We ran PET-MAD-S 1.6 (machine-learned potential) on Cd4SSeTe2 in Pm (+1% strain applied along the [010] axis) and found that its volume per atom is 31.1 Å³/atom.

When InScO3 in R32 is calculated with HSEsol, the calculated band gap is 4.39 eV.

We ran B3LYP on PbTiN2 in P4/nmm ((100) biaxial strain, ε = -3.6%) and found that its calculated Eg (direct) is 1.844 eV.

We ran MACE-MPA-0+D3(BJ) (machine-learned potential) on ScInAl2N4 in P3m1 (at a pressure of 1.5 GPa) and found that its volume per atom is 12.4 Å³/atom.

We ran MACE-MPA-0 (machine-learned potential) on TiMoNb3Ru5 in Pm (+1% strain applied along the [100] axis) and found that its volume per atom is 15.6 Å³/atom.

When HfZrTi2O8 in I-4 ((001) biaxial strain, ε = -1.2%) is calculated with PBE, the strain energy is 4.763 meV atom⁻¹ and the average in-plane normal stress (+ tensile, − compressive) is -5.612 GPa.

When cobalt monocarbide (CoC) in Pnma is calculated with r2SCAN, the net magnetic moment μ is 0.92 μB per atom.

We ran PET-OMat-S (machine-learned potential) on BeSc2P2Te in P-6m2 (using the BeSc2P2Se cell parameters) and found that its lowest q = 0 optical phonon frequency ν_opt (minus sign if imaginary) is 55.21 cm^-1.

When Cs2YAsSe in P-6m2 (+1.6% uniaxial strain along [11-20]) is calculated with PBEsol, the mean transverse strain ε_trans is -0.839 %.

Experimentally, unstrained ZnTe (F-43m) has a band gap of 2.26 eV (bulk). When zinc telluride (ZnTe) in P63mc (-1% strain applied along the [0001] axis) is calculated with LDA, the calculated Eg (direct) is 1.333 eV.

When unstrained Ge (Fd-3m) is measured, the volume is 22.64 Å³/atom (298 K, diffraction). We ran PBEsol on 4H-germanium in P63/mmc ((0001) biaxial strain, ε = -1.5%) and found that its volume per atom is 22.6 Å³/atom.

We ran PET-MAD-S 1.6 (machine-learned potential) on CdHgSeTe in R3m and found that its volume per atom is 32.3 Å³/atom.

We ran PET-OMAD-S+D3(BJ) (machine-learned potential) on Ge5SiN8 in R-3m and found that its E_f is -0.44 eV atom⁻¹.

We ran PBE0@PBE on a 2D slab of molybdenum disulphide (MoS2) (uniaxially strained by +1% along a shortest lattice vector) and found that its calculated band gap is 2.78 eV.

We ran MS2 on Lu3AlN in Pm-3m (remark: doubtful: it includes the strain energy of another functional's geometry) and found that its E_f is -1.03 eV atom⁻¹.

We ran rev-vdW-DF2 on Sn3C2Ge in P3m1 and found that its volume per atom is 20.0 Å³/atom.

As measured, Hf (A3, P63/mmc) has a Young's modulus of 137 GPa. As measured, Hf (P63/mmc) has a shear modulus of 56 GPa (293 K). When Hf in Fm-3m is calculated with PBEsol, the DOS near EF (about ±0.2 eV) is 1.425 states/eV per atom, the ⟨vF⟩ is 4.784 10⁵ m/s, the Voigt–Reuss–Hill shear modulus is 47.50 GPa, the Hill-averaged Young's modulus is 124.5 GPa, the stiffness matrix element C11 is 148.0 GPa and the stiffness matrix element C12 is 90.31 GPa.

When a sheet of P (-0.8% biaxial strain in its plane) is calculated with revPBE, the strain energy is 1.213 meV atom⁻¹ and the mean in-plane 2D stress (positive = tensile) is -0.618 N/m.

When Ta2Nb4CN2 in C2 (-0.5% strain applied along the [001] axis) is calculated with r2SCAN, the unit-cell parameter a is 5.344 angstrom, the cell length b is 9.261 angstrom, the unit-cell parameter c is 4.923 angstrom, the calculated density is 10.54 g/cc, the average nearest-neighbour interatomic distance is 2.163 angstrom and the shortest Nb–neighbor distance in the first coordination shell is 2.167 angstrom.

When Co2AgAl3 in Cm (at a pressure of 1.5 GPa) is calculated with SevenNet-0 (machine-learned potential), the volume per atom is 13.5 Å³/atom.

When PtNiSi in F-43m is calculated with PBE, the volume per atom is 14.7 Å³/atom.

When CuZnO2 in P3m1 is calculated with SevenNet-l3i5 (machine-learned potential), the Voigt–Reuss–Hill shear modulus is 14.92 GPa, the Hill-averaged Young's modulus is 42.82 GPa, the stiffness matrix element C11 is 155.2 GPa, the stiffness matrix element C12 is 132.7 GPa, the stiffness matrix element C13 is 89.42 GPa and the stiffness matrix element C33 is 108.0 GPa.

Experimentally, Al2Ru (orthorhombic TiSi2 type, Fddd) has a Debye temperature of 520 K (ceramic, from elastic constants, ultrasonic pulse echo). When Al2Ru in Fm-3m is calculated with MACE-MPA-0 (machine-learned potential), the vL (polycrystal) is 5.727 km/s, the isotropic aggregate VS is 2.501 km/s and the θD from elastic constants is 327.7 K.

We ran LDA on Ba2SrTi3O9 in P4mm (-0.8% biaxial strain in the (001) plane) and found that its volume per atom is 11.9 Å³/atom.